Computed values

Within EAM (force field), MoNi₃ (space group Pm3̄n, cubic) is found to have a lowest zone-center optical phonon frequency (negative if imaginary) of 75.36 cm-1.
Within rVV10, CF₄ (space group C2/c, monoclinic) (under an applied pressure of 8 GPa) is found to have a lowest zone-center optical phonon frequency (negative if imaginary) of 95.51 cm-1.
Within SevenNet-0 (machine-learned potential), IrPt2AgO6 (space group R3) is found to have a lowest zone-center optical phonon frequency (negative if imaginary) of 52.48 cm-1.
C₅H₅N₃O (space group P1̄, triclinic) (under an applied pressure of 4 GPa) was studied in HSE06+D3(BJ), where its lowest zone-center optical phonon frequency (negative if imaginary) equals 66.66 cm-1.
Within PET-OMat-S (machine-learned potential), Sr₂MnMoO₆ (space group I4/m, tetragonal) is found to have a lowest zone-center optical phonon frequency (negative if imaginary) of -43.58 cm-1.
Within DFT-LDA, wurtzite LiBr (under an applied pressure of 4.5 GPa) is found to have a lowest zone-center optical phonon frequency (negative if imaginary) of 34.78 cm-1, an orientationally averaged electronic relative permittivity ε_r,∞ of 3.158, a mean long-wavelength refractive index of 1.777 and a linear birefringence (e-ray index minus o-ray index) of 0.018. In the lab, LiBr (Fm-3m) at ambient pressure shows an electronic permittivity of 3.22. In the lab, LiBr (cubic, Fm-3m) at ambient pressure shows a refractive index of 1.778 (single crystal, at 1000 nm, 298 K).
orthorhombic NaBF₄ (uniaxial strain ∥ [001]: -1.2%) was studied in GGA-PBEsol, where its lowest zone-center optical phonon frequency (negative if imaginary) equals 35.33 cm-1, its orientationally averaged electronic relative permittivity ε_r,∞ equals 1.790 and its mean long-wavelength refractive index equals 1.338. Measurements on unstrained NaBF4 (Cmcm) find a refractive index of 1.3068 (at 589 nm, greatest principal value, optical mineralogy).
C₆H₁₆Al₂Cl₄N₂ (space group P1̄, triclinic) was studied in PET-OMAD-S+D3(BJ) (machine-learned potential), where its lowest zone-center optical phonon frequency (negative if imaginary) equals 43.02 cm-1.